| Crystal | Symmetry | System | expt. | Functional | Remark | Result |
|---|---|---|---|---|---|---|
| rock-salt RbCl | Fm-3m | (001) surface, 9.8 Å film | - | PBE+D3(BJ) | - | valence band maximum below the vacuum level 6.0 eV |
| Ti₆BGaSi | P6̄, hexagonal | - | - | DFT (PBEsol) | - | energy relative to the composition-weighted average of Ti₆BSi₂ and Ti₆BGa₂ in their P6̄2m forms 0.238 meV/atom |
| β-TiCl₃ | P6₃/mcm, hexagonal | substitutional Mn on the Ti site (MnTi), 1 in 6 | - | rev-vdW-DF2 | - | average DOS within approximately ±0.4 eV of the Fermi level 0.349 states/eV per atom; spin polarisation near the Fermi level 10.40 %; net magnetic moment of the simulation cell (spin only) 4.997 Bohr magnetons; highest spin magnetic moment among all atomic sites 4.265 Bohr magnetons |
| Cs₂SnBrClI₄ | I4mm, tetragonal | neutral interstitial Cl (Clᵢ), 36-atom cell | - | DFT (r2SCAN) | - | calculated widest band gap in the vicinity of the Fermi level 0.896 eV; calculated occupied-unoccupied gap 0.000 eV |
| Ru₂PS₂Br | P2₁, monoclinic | substitutional Te on the Br site (TeBr), 1 in 4 | - | DFT (PBEsol) | doubtful: it includes the strain energy of another functional's geometry | substitution energy 0.3 eV |
| Mg₃ZnSi₄N₈ | P1, triclinic | - | - | DFT (PBE) | - | density ρ 3.496 g/cm3; average distance from each atom to its closest neighbor 1.834 Å; length of lattice vector a 5.041 Å; b 5.301 Å; length of lattice vector c 6.446 Å; average distance from Zn to its 4 nearest neighbors 2.082 Å |
| Cu4Al3 | R-3m | (11-20) surface, 4.0 Å film | - | DFT (r2SCAN) | doubtful: it includes the strain energy of another functional's geometry | γ_surf 1.4 J m-2 |
| low cristobalite (SiO₂) | - | - | SiO2 (P42/mnm): optical gap = 8.75 eV (single crystal, 290 K, optical absorption threshold) | revTPSS | - | calculated min. direct gap 5.757 eV |
| BaPtSb | P6̄m2, hexagonal | substitutional P on the Sb site (PSb), 1 in 8 | - | DFT (r2SCAN) | - | average DOS within approximately ±0.4 eV of the Fermi level 0.586 states/eV per atom |
| Cd₄IBr₅Cl₂ | - | two-dimensional crystal | - | DFT-LDA | doubtful | electron affinity (EA) 3.9 eV |
| GeSnO4 | Cmmm | (010) surface, 13.1 Å film | - | DFT (PBE) | doubtful: it includes the strain energy of another functional's geometry | γ_surf 0.9 J m-2 |
| LaY₂N₃ | P3̄m1, trigonal | substitutional C on the N site (CN) (next to 3 La and 3 Y), 1 in 12 | - | WC | - | net magnetic moment of the simulation cell (spin only) 0.972 Bohr magnetons; highest spin magnetic moment among all atomic sites 0.542 Bohr magnetons |